DFT results

formula & space group & case & theory & result & lab value \\
\hline
rhombohedral SnBeAs$_{2}$ & R3m, #160 & - & LDA & lattice constant a 3.923 Å; lattice constant c 19.34 Å; density 5.364 g/cm³; mean distance to the nearest neighbour 2.355 Å; shortest distance between two atoms 2.289 Å & - \\
orthorhombic tin monoselenide & Pnma, #62 & freestanding sheet, 4-layer & rev-vdW-DF2 & ionization potential 4.54 eV & SnSe (orthorhombic (GeS-type, Pnma)): ionisation energy 4.92 eV ((100) face, XPS secondary cut-off) \\
Sn$_{5}$GeS$_{3}$Se$_{3}$ & - & freestanding sheet & PBE & theoretical band gap 1.30 eV & - \\
orthorhombic GaInAsP & I2$_{1}$2$_{1}$2$_{1}$, #24 & - & PBEsol & energy of mixing from InGaP2 and InGaAs2 in the P-4m2 structure 3.204 meV/atom & - \\